1. scandium tantalate (ScTaO4) in I4_1md, tetragonal: r²SCAN hole mass (harmonic mean over directions) 2.218 m_e
2. Ni3PdSi4 in Pm, monoclinic, (001) plane strained biaxially by -3%: GGA-PBE calculated band gap 0.00 eV
3. NiPd2RuGe4 in Pm, monoclinic: GGA-PBEsol mean distance from the Ru site to its 10 nearest neighbours 2.702 Å
4. GaSc4YN6 in P4mm, tetragonal, at p = 3 GPa: GGA-PBE (remark: doubtful: so small a gap may close between the k-points) calculated band gap 0.07 eV
5. PbSi3C2Ge2 in Pm: SevenNet-0 (machine-learned potential) volume 17.1 Å³/atom
6. aluminum phosphide (AlP) in P6_3/mmc, hexagonal: optB88-vdW calculated smallest direct gap 1.274 eV [observed: AlP (zincblende, F-43m): smallest direct gap 3.62 eV (298 K)]
7. anatase-type iridium oxide: DFT-LDA density of states within about 0.2 eV of the Fermi level 0.590 states/eV per atom
8. tetragonal BaTiO3 in P4mm: DFT-LDA calculated band gap 1.83 eV [observed: band gap 3.3 eV (tetragonal)]
9. W3Se4Te2 in P3m1: LAK calculated band gap 0.00 eV
10. geikielite (magnesium titanate): GGA-PBEsol elastic constant C33 267.1 GPa, elastic constant C44 80.28 GPa, Poisson's ratio (Hill average) 0.280, longitudinal speed of sound in a polycrystal 8.626 km/s, transverse speed of sound in a polycrystal 4.766 km/s, elastic Debye temperature 729.0 K [observed: longitudinal speed of sound 8.38 km/s (ilmenite structure, polycrystal), transverse speed of sound 4.49 km/s (ilmenite structure, polycrystal), Debye temperature 687 K (from elastic constants, from the density and sound velocities measured by Liebermann)]
11. Fe3CoMn3 in Cm: PET-OMat-S (machine-learned potential) lowest optical phonon at the zone centre (negative if imaginary) 148.6 cm⁻¹
12. Ti3Ta3Al2C4 in P-3m1: GGA-PBEsol formation energy -0.77 eV/atom
13. HfRb4Se4 in P-43m, cubic: MACE-MPA-0 (machine-learned potential) (remark: without LO-TO splitting) highest zone-center phonon 216 cm-1
14. Ge2HfZrO6 in P4/mmm: SevenNet-0 (machine-learned potential) lowest optical phonon at the zone centre (negative if imaginary) -294.4 cm⁻¹
15. GaMg14Ba in Amm2, orthorhombic, (010) plane strained biaxially by +1%: PET-OMat-S (machine-learned potential) energy relative to the unstrained cell 0.854 meV/atom, mean in-plane stress, positive in tension 0.551 GPa
16. TaIrO4 in P21/c, at 5 GPa: r²SCAN electron effective mass 0.84 m_e
17. NbSiGeC in R3m, rhombohedral: GGA-PBE formation energy 0.30 eV/atom
18. MgSiNi3 in Pm-3m, cubic: vdW-DF2 volume 16.2 Å³/atom
19. SnInTa2S4 in P-6m2, hexagonal: PET-MAD-S 1.6 (machine-learned potential) (remark: without LO-TO splitting) highest zone-center phonon 384 cm-1
20. MoGeSi in I4mm, tetragonal, ε_biax = +3% in the (001) plane, all other strains zero: GGA-PBE mean distance to the nearest neighbour 2.647 Å, shortest distance from Mo to its first shell of neighbours 2.688 Å, longest distance from Mo to its first shell of neighbours 2.768 Å
21. ordered Sc0.5Al0.5N in Cm, monoclinic, ε_[001] = +1.5%, uniaxial: GGA-PBE electron effective mass 1.42 m_e
22. Ni2PtCo2 in R3m, rhombohedral: GGA-PBEsol magnetic moment 0.97 μB/atom
23. orthorhombic cesium lead bromide, (001) plane strained biaxially by -1.2%: PBE0 calculated smallest direct gap 4.542 eV
24. zinc thiogallate (ZnGa2S4) in I-42m, tetragonal: MACE-MPA-0+D3(BJ) (machine-learned potential) formation energy -0.83 eV/atom